[DFT-PBEsol] NiCo3RuSi10 (No. 8), +1% axial strain in the [010] direction: cell volume per atom = 13.1 Å^3/atom
[SevenNet-l3i5 (machine-learned potential)] VHfN2 (No. 59), Pmm2-ordered, unlike-pair fraction 50%: cell volume per atom = 10.4 Å^3/atom
[DFT-PBEsol] ordered Mg0.75Hg0.25S (No. 156): cell volume per atom = 23.3 Å^3/atom
[DFT (r2SCAN)] Mo5Si3 (pentamolybdenum trisilicide) (No. 193), -3% axial strain in the [0001] direction: cell volume per atom = 14.2 Å^3/atom; vs experiment: unstrained Mo5Si3 (I4/mcm): volume = 14.17 Å³/atom (diffraction)
[PET-OMAD-S (machine-learned potential)] Sn2GeSiO8 (Pmmm): cell volume per atom = 10.5 Å^3/atom
[DFT-PBEsol] VW2Si6 (No. 12): cell volume per atom = 13.2 Å^3/atom
[SCAN] Pd (Fm-3m): cell volume per atom = 14.8 Å^3/atom; vs experiment: volume = 14.75 Å³/atom (diffraction)
[DFT (LDA)] hexagonal Ge2Bi2Te5 (No. 164): cell volume per atom = 29.1 Å^3/atom
[PET-OMat-S (machine-learned potential)] Al2GeSiO7 (No. 8): cell volume per atom = 10.8 Å^3/atom
[PET-MAD-S 1.6 (machine-learned potential)] InGa3Al2N6 (P3m1), +2% biaxial strain in the (11-20) plane: cell volume per atom = 12.1 Å^3/atom
[PET-OMat-S (machine-learned potential)] AlInPt (No. 216), +1.2% (001) biaxial strain: cell volume per atom = 20.3 Å^3/atom
[DFT (r2SCAN)] TiSi (titanium monosilicide) (No. 65): cell volume per atom = 14.4 Å^3/atom
[EAM (force field)] ordered W0.5Mo0.5 (No. 65), +1% axial strain in the [001] direction: cell volume per atom = 15.9 Å^3/atom
[DFT-PBE] ordered Mg0.5Zn0.5O (No. 156), 10 GPa: cell volume per atom = 11.4 Å^3/atom
[DFT-PBEsol] CsCl-type iron monoaluminide, +2.4% (001) biaxial strain: cell volume per atom = 11.8 Å^3/atom; vs experiment: unstrained FeAl (Pm-3m): volume = 12.32 Å³/atom (diffraction)
[DFT (LDA)] HgTe (mercury(II) telluride) (No. 194): cell volume per atom = 32.6 Å^3/atom; vs experiment: HgTe (F-43m): volume = 33.85 Å³/atom (diffraction)
[DFT-PBEsol] SiGe (Pmma), +1.2% biaxial strain in the (100) plane: cell volume per atom = 21.8 Å^3/atom
[DFT-PBE] Sn5C3Ge2 (P3m1): cell volume per atom = 21.3 Å^3/atom
[DFT (r2SCAN)] AlGaBiInSb4 (No. 40): cell volume per atom = 34.2 Å^3/atom
[DFT-PBEsol] BAlN2 (No. 156): cell volume per atom = 8.2 Å^3/atom
[SevenNet-l3i5 (machine-learned potential)] AlGa3In2Sb6 (No. 8): cell volume per atom = 32.2 Å^3/atom
[DFT-PBE] ScInN2 (P3m1): cell volume per atom = 15.3 Å^3/atom
[r2SCAN+SOC] Cu2ThSi2 (No. 129): cell volume per atom = 16.5 Å^3/atom
[DFT-PBEsol] IrLaSi3 (No. 107), -0.75% (110) biaxial strain: cell volume per atom = 17.6 Å^3/atom; vs experiment: unstrained IrLaSi3 (I4mm): volume = 17.99 Å³/atom (diffraction)